Calculated properties

CuAsTeO6 (P-31c) | r2SCAN+U | total magnetic moment per atom 0.00 μB per atom
Ti2PdAu2 (C2/m) | r²SCAN | total magnetic moment per atom 0.00 μB per atom
Cr2TiSe4 (C2/m) | r²SCAN | total magnetic moment per atom 1.14 μB per atom
Ba2CrUO6 (Fm-3m) | r2SCAN+U | total magnetic moment per atom 0.00 μB per atom
Ag3PuBr7 (Cm) | r2SCAN+U | total magnetic moment per atom 0.00 μB per atom
Ti3IrGa2 (P4/mmm) | r²SCAN | total magnetic moment per atom 0.02 μB per atom
LuFe2O4 (Pm) | r2SCAN+U | total magnetic moment per atom 0.00 μB per atom; vs measured: LuFe2O4 (R-3m): net moment = 0.414 μB/atom (a saturated moment, from the magnetisation)
AmZnPO (R-3m) | r²SCAN | total magnetic moment per atom 1.50 μB per atom
Ti5Sb (Cmmm) | r²SCAN | total magnetic moment per atom 0.00 μB per atom
LaGdCu2O2S2 (P4mm) | r²SCAN | total magnetic moment per atom 0.00 μB per atom
Tl2Ac2NpS6 (C2/m) | r2SCAN+rVV10 | total magnetic moment per atom 0.00 μB per atom
ZrCoGe2 (P4/nmm) | r²SCAN | total magnetic moment per atom 0.00 μB per atom
RbCeBeSe4 (P21/m) | r2SCAN+rVV10 | total magnetic moment per atom 0.04 μB per atom
K2PuBr6 (C2/m) | r2SCAN+U | total magnetic moment per atom 0.00 μB per atom
Co2Te2BrCl (Pmm2) | r2SCAN+rVV10 | total magnetic moment per atom 0.00 μB per atom
SrNi(SeO4)2 (R-3) | r2SCAN+U | total magnetic moment per atom 0.17 μB per atom
Sr8InGa2 (C2/m) | r²SCAN | total magnetic moment per atom 0.09 μB per atom
Rb2MnZr3S8 (R3m) | r2SCAN+rVV10 | total magnetic moment per atom 0.00 μB per atom
NiPt (P2/m) | r²SCAN | total magnetic moment per atom 0.59 μB per atom; vs measured: Ni0.5Pt0.5 (alloy, Fm-3m): saturation moment per atom = 0.22 μB (average moment per atom)
Ti2Co3Ni3 (Pmmm) | r²SCAN | total magnetic moment per atom 0.33 μB per atom
CoNi2Ir3 (C2/m) | r²SCAN | total magnetic moment per atom 0.80 μB per atom
KSrMnI5 (C2/c) | r2SCAN+U+rVV10 | total magnetic moment per atom 0.00 μB per atom
TlPuO3 (Fd-3m) | r²SCAN | total magnetic moment per atom 0.60 μB per atom
Fe2Ni5Pd2 (C2/m) | r²SCAN | total magnetic moment per atom 1.16 μB per atom
Ce(HSeO3)(SeO3) (Pca21) | r2SCAN+rVV10 | total magnetic moment per atom 0.05 μB per atom
Sr2FeF7 (P21/c) | r2SCAN+U | total magnetic moment per atom 0.00 μB per atom
La12Co6Al (Im-3) | r²SCAN | total magnetic moment per atom 0.04 μB per atom
RbK2MnBr6 (P21/c) | r2SCAN+U+rVV10 | total magnetic moment per atom 0.40 μB per atom
Li4MnAlO6 (C2) | r2SCAN+U | total magnetic moment per atom 0.17 μB per atom
Ba6Co11Ga2O26 (P-3m1) | r2SCAN+U | total magnetic moment per atom 0.16 μB per atom
Fe2CoSi (Immm) | r²SCAN | total magnetic moment per atom 1.56 μB per atom; vs measured: Fe2CoSi (F-43m): saturation moment per atom = 1.3 μB (polycrystal, 1.8 K, SQUID magnetometry)
Ni15Al4Si (P4/mmm) | r²SCAN | total magnetic moment per atom 0.20 μB per atom